Simulation summary

1. AgC5N6H3 [P21/c], -1.2% uniaxial strain along [001]: r2SCAN meta-GGA volume 10.8 Å³ per atom [experiment: unstrained AgC5N6H3 (P21/c): volume 10.72 Å³/atom (273 K, diffraction)]
2. CdCu6In [P-6m2]: r2SCAN meta-GGA volume 13.7 Å³ per atom